Simulation summary

As measured, unstrained Bi2O2Se (I4/mmm) has a volume of 18.49 Å³/atom (diffraction). Within PBEsol, Bi₂O₂Se [I4/mmm, No. 139] ([001] axis strained uniaxially by +0.75%) is found to have a volume of 18.9 A^3/atom.